DFT results

delta-AuSn, (11-22) slab; DFT-r2SCAN; surface formation energy 0.66 J m-2
RbMg4As2P [P4/mmm]; r2SCAN+rVV10; volume per atom 25.0 Å³/atom
platinum tin rhenium sulfide (Pt₇Sn₈ReS₈) [P1, triclinic]; DFT-r2SCAN; rigidity modulus 62 GPa; E-modulus 159 GPa
Sr<sub>8</sub>Bi<sub>5</sub>I [I-4]; r2SCAN+rVV10; net magnetic moment μ 0.00 μ_B/atom
ZnBeTe<sub>2</sub> [I-42d]; r2SCAN+rVV10; volume per atom 25.1 Å³/atom
Bi<sub>4</sub>Te<sub>3</sub>Se<sub>3</sub> [R3m]; r2SCAN+D4; bulk elastic modulus 29 GPa
erbium aluminate [Pnma]; DFT-HSE06 (remark: 4f levels left out); calculated E<sub>g</sub> 7.76 eV
Ca<sub>8</sub>Mn<sub>15</sub>NiSb<sub>16</sub> [Cm]; r2SCAN+rVV10; volume per atom 25.6 Å³/atom
ThZnAsN [P4/nmm], non-spin-polarized; DFT-r2SCAN; volume per atom 18.9 Å³/atom
In<sub>31</sub>GeN<sub>32</sub> [Pm-3m]; DFT-r2SCAN; bulk elastic modulus 184 GPa
MgCdZn<sub>2</sub>O<sub>4</sub> [Pmn2<sub>1</sub>]; DFT-HSE06; volume per atom 12.9 Å³/atom
AgCd<sub>2</sub>InS<sub>4</sub> [Pmn2<sub>1</sub>], (110) slab; DFT-r2SCAN; surface formation energy 0.35 J m-2
MgZn<sub>3</sub>Te<sub>4</sub> [I-42m]; an optimally tuned hybrid with spin-orbit coupling; calculated E<sub>g</sub> 2.67 eV [measured: MgZn3Te4 (alloy, F-43m): band gap = 2.4 eV (UV-vis-NIR transmittance)]
Cu<sub>2</sub>HgSnSe<sub>2</sub>S<sub>2</sub> [C2]; HSE06+D3; calculated E<sub>g</sub> 0.66 eV
Ag2W2O7 [P-1]; DD-r2SCANH with spin-orbit coupling; DD-r2SCANH minimum direct gap minus fundamental gap 0.08 eV
TaGe [P2<sub>1</sub>3]; r2SCAN, from the Fermi surface; average unscreened plasma frequency 4.37 eV